DFT results

r²SCAN+rVV10 run on In2Te2Se in Cc finished: computed band gap = 1.30 eV
r²SCAN run on Eu1 F1 Mn1 Sb1 in #129 finished: computed band gap = 0.16 eV
r²SCAN+rVV10 run on Ba1 Ge1 Hg1 Se4 in #40 finished: computed band gap = 1.55 eV [lab value: band gap 2.49 eV (orthorhombic)]
r²SCAN+U run on FeF3 in Fd-3m finished: computed band gap = 3.59 eV
r²SCAN run on Cu1 Mg1 P2 Y1 in #156 finished: computed band gap = 0.39 eV
r²SCAN run on CaBe2Ge2-type SmNi₂As₂ (remark: 4f levels left out) finished: computed band gap = 0.00 eV
r²SCAN+U run on monoclinic Li₂Co(SO₄)₂ finished: computed band gap = 3.79 eV
r²SCAN run on vimsite (CaB₂O₂(OH)₄) finished: computed band gap = 6.37 eV
r²SCAN run on LiScSi₂O₆ pyroxene in #15 finished: computed band gap = 5.64 eV
r²SCAN+rVV10 run on laitakarite (Bi₄Se₃) in #166 finished: computed band gap = 0.00 eV
r²SCAN+rVV10 run on As2 Ca2 Cd1 in #36 finished: computed band gap = 1.36 eV [lab value: band gap 1.0 eV (UV/vis absorption)]
r²SCAN run on Cu1 S1 Sc1 Se2 Sn1 in #63 finished: computed band gap = 1.09 eV
r²SCAN+U run on Fe₃F₈·2H₂O in #2 finished: computed band gap = 0.75 eV
r²SCAN+rVV10 run on GeS in P21/m finished: computed band gap = 0.21 eV [lab value: GeS (orthorhombic, Pnma): band gap 1.8 eV]
r²SCAN+U+rVV10 run on Cl3 Co1 Cs1 in #194 finished: computed band gap = 3.01 eV
r²SCAN run on Ga3 Ge2 O14 Sb1 Sr3 in #150 finished: computed band gap = 3.92 eV
r²SCAN run on full-Heusler YPd₂Pb finished: computed band gap = 0.00 eV [lab value: band gap 0 eV (BiF3 type, a metal, no gap)]
r²SCAN+rVV10 run on B2 O16 Pd1 S4 in #2 finished: computed band gap = 1.81 eV
r²SCAN+U run on Mn1 O5 Se1 in #15 finished: computed band gap = 0.85 eV
r²SCAN run on Ba1 Ce2 Mn1 S5 in #140 finished: computed band gap = 0.54 eV
r²SCAN run on La5 O12 Pt2 in #12 finished: computed band gap = 0.00 eV
r²SCAN run on Sr2IrO4 in I41/acd finished: computed band gap = 0.00 eV [lab value: band gap 0.62 eV (approximate value)]
r²SCAN run on Dy2 O6 S1 in #15 (remark: 4f levels left out) finished: computed band gap = 6.02 eV
r²SCAN run on Ag1 F6 Sr2 in #64 finished: computed band gap = 1.39 eV